Simulation summary

Formula, Symmetry, System, Theory, Result, measured
CdZnTe2, P3m1, +1.5% uniaxial strain along [11-20], PBEsol, "calculated direct gap E_g,dir 0.702 eV", -
SnPbSTe, Pmn21, -3% biaxial strain in the (010) plane, rev-vdW-DF2, average volume per atom 28.3 Å³ per atom, -
copper metastannate (CuSnO₃), R32, -, HSE06+D3(BJ), magnetic moment per atom 0.20 μB per atom, -
MgCd₂HgTe₄, Cm, -, PBE+D3(BJ), calculated bandgap energy 0.78 eV, -
NaTl-type LiCd, Fd-3m, -, LDA, DOS within ~0.2 eV of E_F 0.308 states/eV per atom; mean carrier speed at the Fermi energy 10.68 10⁵ m/s, -
rock-salt magnesium selenide, -, -, r2SCAN, bulk modulus 67 GPa, "bulk modulus 62.8 GPa (powder, energy-dispersive X-ray diffraction under pressure)"
NbCo₂Ni, P4/mmm, -, PBEsol, DOS within ~0.2 eV of E_F 0.669 states/eV per atom; mean carrier speed at the Fermi energy 2.431 10⁵ m/s; degree of spin polarisation around E_F -52.31 %; maximum atom-resolved spin moment 0.389 μB, -
Cu2O, Pn-3m, +4.5% shear strain between [001] and [110], HSE06, "calculated direct gap E_g,dir 1.909 eV", unstrained Cu2O (Pn-3m): band gap 2.02 eV